At the WC level, NbP [F-43m, No. 216] shows an atomic volume of 21.2 Å³/atom.

At the DFT-LDA level, MgO₂Zn [Pmn2₁, No. 31] shows an atomic volume of 11.5 Å³/atom.

According to PET-OMat-S (machine-learned potential), HfO₄Ti [P2₁2₁2, No. 18] (-3% biaxial strain in the (001) plane) has an atomic volume of 11.1 Å³/atom.

According to r2SCAN meta-GGA, LaLuO₆Sc₂ [I-42m, No. 121] has an atomic volume of 12.6 Å³/atom.

At the GFN1-xTB (tight binding) level, 2H-CSi (+0.75% biaxial strain in the (10-10) plane) shows an atomic volume of 11.4 Å³/atom. In experiments on unstrained CSi (P63mc), the volume is 10.34 Å³/atom (diffraction).

According to r2SCAN+rVV10, SSe₃W₂ [Pmn2₁, No. 31] has an atomic volume of 20.1 Å³/atom.

At the SevenNet-0 (machine-learned potential) level, CGe₂Si₃ [P3m1, No. 156] shows an atomic volume of 17.2 Å³/atom.

According to PET-OMAD-S (machine-learned potential), Sc4AlInN6 [C2/m] (-0.5% uniaxial strain along [010]) has an atomic volume of 10.9 Å³/atom.

According to PBE+D3(BJ), W2SeTe3 [P3m1] (at 6 GPa) has an atomic volume of 21.2 Å³/atom.

At the DFT (PBEsol) level, IrCo2Ni [P3m1] shows an atomic volume of 11.7 Å³/atom.

According to DFT (PBE), AuNaO₄Sc₂ [C2/m, No. 12] has an atomic volume of 14.3 Å³/atom.

At the PW91 level, rock-salt SbY [Fm-3m, No. 225] (at 3 GPa) shows an atomic volume of 28.5 Å³/atom. Experimentally, SbY (Fm-3m) at ambient pressure has a volume of 29.28 Å³/atom (diffraction).

At the DFT (PBEsol) level, In₂O₄Pb [Ama2, No. 40] shows an atomic volume of 18.1 Å³/atom.

According to rev-vdW-DF2, GeSe [Cmcm] has an atomic volume of 23.0 Å³/atom. Measurements on GeSe (Pnma) find a volume of 22.91 Å³/atom (diffraction).

According to DFT-LDA, Br₂NaO₈Rb [R3m, No. 160] has an atomic volume of 18.0 Å³/atom.

According to SevenNet-0 (machine-learned potential), In₂LiRu [Fm-3m, No. 225] has an atomic volume of 17.5 Å³/atom. Measurements on In2LiRu (Fm-3m) find a volume of 16.69 Å³/atom (diffraction).

At the SevenNet-l3i5 (machine-learned potential) level, cubic perovskite F₃RbZn (+1.5% biaxial strain in the (111) plane) shows an atomic volume of 14.9 Å³/atom. When unstrained F3RbZn (P63/mmc) is measured, the volume is 14.50 Å³/atom (diffraction).

At the DFT-LDA level, ABW-type AlCsO₄Si shows an atomic volume of 15.3 Å³/atom. Experimentally, it has a volume of 16.22 Å³/atom (diffraction).

According to MACE-MPA-0 (machine-learned potential), ScTaO4 [Pnc2] (-1.6% uniaxial strain along [001]) has an atomic volume of 11.9 Å³/atom.

At the PET-OMat-S (machine-learned potential) level, InN [F-43m] shows an atomic volume of 16.1 Å³/atom. Experimentally, InN (P63mc) has a volume of 15.39 Å³/atom (diffraction).

According to DFT (PBE), CoHf₂ [Fm-3m, No. 225] has an atomic volume of 19.6 Å³/atom.

According to SevenNet-0 (machine-learned potential), C₂HfTa [P2/m, No. 10] (+2.4% uniaxial strain along [100]) has an atomic volume of 11.9 Å³/atom.

At the DFT-LDA level, Sn3C2Ge [P3m1] shows an atomic volume of 19.6 Å³/atom.

At the MACE-MPA-0 (machine-learned potential) level, KLaZrTiO6 [P2/m] shows an atomic volume of 13.3 Å³/atom.